Computed values

Ru2AlSn in P4/mmm, #123 / r²SCAN / average volume per atom: 15 Å³ per atom
CsMgPdCl6 in C2, #5 / r2SCAN+rVV10 / average volume per atom: 30 Å³ per atom
Zn2BrCl3 in Pmm2 / r2SCAN+rVV10 / average volume per atom: 25 Å³ per atom
YZnAl in C2/m / r²SCAN / average volume per atom: 20 Å³ per atom
NaOH·4H2O in C2, #5 / r2SCAN+rVV10 / average volume per atom: 8 Å³ per atom
Rb2Zr(IO3)6 in R-3, #148 / r²SCAN / average volume per atom: 17 Å³ per atom; vs lab value: volume 16.42 Å³/atom (diffraction)
Sr2MnRh4Sn3 in P-4m2, #115 / r²SCAN / average volume per atom: 22 Å³ per atom
NiPt5Cu4 in P4/mmm, #123 / r²SCAN / average volume per atom: 13 Å³ per atom